Calculated properties

Q: What does PBE give for beta-trisilicon tetranitride (+1% uniaxial strain parallel to [11-20])?
A: The volume is 11 Å³/atom.
Experiment gives unstrained Si3N4 (P63/m) a volume of 10.39 Å³/atom (150 K, diffraction).

Task: estimate the PBEsol+D3(BJ)-ATM result for alpha-quartz silicon(IV) oxide (+3% equibiaxial strain in (0001)).
Answer: volume 13 Å³/atom
As measured, unstrained SiO2 (P3221) has a volume of 12.57 Å³/atom (diffraction).

Q: What does PBEsol give for trigonal O3TiY (P3m1) (at p = 10 GPa)?
A: The computed band gap is 0.0 eV.
Measurements on O3TiY (orthorhombic perovskite, Pnma) at ambient pressure find a band gap of 1.0 eV (Mott gap).

Q: What does MEAM (force field) give for C14 Fe2Nb (-3% equibiaxial strain in (0001))?
A: The volume is 13 Å³/atom.